Calculated properties

We ran M08-HX on tetragonal In4Al2Sb3As3 (P-4m2) (under biaxial strain of -2.4% in the (001) plane) and found that its calculated band gap is 2.80 eV. We ran r2SCAN meta-GGA on rhombohedral In2Ga5As5Sb2 (R3m) and found that its energy of formation is -0.34 eV/atom. We ran r2SCAN+D3(BJ) on bismuthinite (bismuth sulphide) (Pnma) (-3% axial strain in the [001] direction) and found that its mean electron mass is 0.51 m_e. Experiment gives Bi2S3 (Pnma) an electron mass of 0.76 m_e (polycrystal, 3.4e+19 carriers per cm³, 295 K). We ran SevenNet-0 (machine-learned potential) on tetragonal NbMoAl6 (P4/mmm) (-3% axial strain in the [001] direction) and found that its volume is 15.5 Å³/atom. When monoclinic C6H6Se4 (P21) is calculated with rVV10 (remark: doubtful), the hole mass (harmonic mean over directions) is 1.584 m_e. When B11 TiAg (+1.6% axial strain in the [110] direction) is calculated with DFT (PBEsol), the volume is 16.7 Å³/atom. When unstrained TiAg (P4/mmm) is measured, the volume is 17.17 Å³/atom (diffraction). When MoReGaC (P-3m1) is calculated with HSE06 hybrid DFT, the lowest optical phonon at the zone centre (negative if imaginary) is 50.71 cm⁻¹. We ran SevenNet-0 (machine-learned potential) on Ba2RuMgN (P4/mmm) and found that its energy of formation is -0.14 eV/atom. We ran DFT-LDA on hexagonal IrCo5 (P-62m) and found that its calculated band gap is 0.00 eV. When trigonal NbW2MoS8 (P3m1) (uniaxial strain ∥ [1-100]: +2.4%, transverse dimensions constant) is calculated with N12, the density of states within about 0.4 eV of the Fermi level is 0.203 states/eV per atom. We ran r2SCAN+D3(BJ) on orthorhombic C3Te2 (Cmce) (remark: doubtful) and found that its lattice constant a is 6.532 Å. We ran r2SCAN meta-GGA on K2MgCl2Br2 (I4/mmm) and found that its energy of formation is -2.12 eV/atom. We ran optPBE-vdW on triclinic MnAu2Ag6 (P-1) and found that its net moment is 0.46 μB/atom. We ran HSE06 hybrid DFT on tetragonal HfTaV2Ge2 (P4mm) and found that its density of states within about 0.2 eV of the Fermi level is 0.263 states/eV per atom. We ran HSE06 hybrid DFT on rhombohedral MnRu2Ga (R-3m) and found that its calculated band gap is 0.00 eV. When tetragonal CoRh4 (I4/m) is calculated with SevenNet-0 (machine-learned potential), the shear modulus (Hill average) is 66.63 GPa, the Young's modulus (Hill average) is 183.5 GPa, the elastic constant C11 is 315.6 GPa, the elastic constant C12 is 201.8 GPa, the elastic constant C13 is 227.0 GPa and the elastic constant C33 is 291.6 GPa. When fct CoPt (uniaxial strain ∥ [001]: +1%, transverse dimensions constant) is calculated with optB88-vdW, the density of states within about 0.2 eV of the Fermi level is 1.142 states/eV per atom, the mean Fermi velocity is 3.666 10⁵ m/s, the spin polarisation near the Fermi level is -65.27 %, the largest spin moment on one atom is 1.830 μB, the energy relative to the unstrained cell is 1.149 meV/atom and the uniaxial stress, positive in tension is 2.959 GPa. Measurements on CoPt (P4/mmm) find an ordered moment of 1.7 μB (for Co, on a powder). We ran r2SCAN meta-GGA on rhombohedral Ni2FeTaO6 (R3) and found that its volume is 10.4 Å³/atom. When tetragonal NbVO5 (P4/nmm) (uniaxial strain ∥ [001]: +2%, transverse dimensions constant) is calculated with GW (G0W0 from r2SCAN), the calculated band gap is 3.26 eV. We ran HSE06 hybrid DFT on monoclinic Na2Al2As3 (P21/c) (+2.4% (010) biaxial strain, out-of-plane dimension fixed) and found that its mean distance to the nearest neighbour is 2.626 Å, its shortest distance from Al to its first shell of neighbours is 2.456 Å and its longest distance from Al to its first shell of neighbours is 2.584 Å. We ran rSCAN on LiHg2InSe2S2 (P-4) (+2% biaxial strain in the (001) plane) and found that its mean electron mass is 0.13 m_e. We ran DFT (PBEsol) on tetragonal Pd12AuIn3 (P4/mmm) and found that its energy of formation is -0.35 eV/atom. We ran PET-MAD-S 1.6+D3(BJ) (machine-learned potential) on orthorhombic ordered Cd0.4Mg0.6S0.6Se0.4 (Imm2) (under biaxial strain of -1.6% in the (010) plane) and found that its volume is 24.2 Å³/atom. We ran r2SCAN meta-GGA on trigonal HfMoSi3C5 (P3m1) (remark: doubtful: the average over energy may be far from the value at the Fermi level itself, and can even change the other way) and found that its density of states within about 0.2 eV of the Fermi level is 0.344 states/eV per atom.